With MACE-MPA-0 (machine-learned potential), we obtain for TiC (P63mc) (on the lattice of SnC) (remark: without LO-TO splitting) a top zone-centre optical mode of 373 cm-1.
As measured, InN (F-43m) has a highest zone-centre phonon of 457 cm⁻¹ (film, Raman scattering). Calculations on rock-salt indium nitride (Fm3̄m) (+1.5% strain along [001], no Poisson relaxation) with MACE-MPA-0 (machine-learned potential) (remark: without LO-TO splitting) yield a top zone-centre optical mode of 213 cm-1.
Calculations on Se₃Sn₂Zn (P3̄m1) with PET-OMAD-S (machine-learned potential) (remark: without LO-TO splitting) yield a top zone-centre optical mode of 167 cm-1.
With DFT-PBEsol, we obtain for Mg₄O₈PbSi (F4̄3m) (remark: without LO-TO splitting) a top zone-centre optical mode of 742 cm-1.
With DFT (LDA), we obtain for Sr2BiTaO6 (I4/m) (remark: without LO-TO splitting) a top zone-centre optical mode of 794 cm-1.
Calculations on Bi₂GeSe₂Te₂ (I4̄m2) with PET-MAD-S 1.6 (machine-learned potential) (remark: without LO-TO splitting) yield a top zone-centre optical mode of 135 cm-1.
With PET-OMAD-S+D3(BJ) (machine-learned potential), we obtain for CdI2-type nickel dioxide ((0001) plane strained biaxially by +1.5%, remaining dimensions unchanged) (remark: without LO-TO splitting) a top zone-centre optical mode of 626 cm-1.
With vdW-DF-C09, we obtain for magnesium phosphide (Mg₃P₂) (P3̄m1) (remark: without LO-TO splitting) a top zone-centre optical mode of 343 cm-1.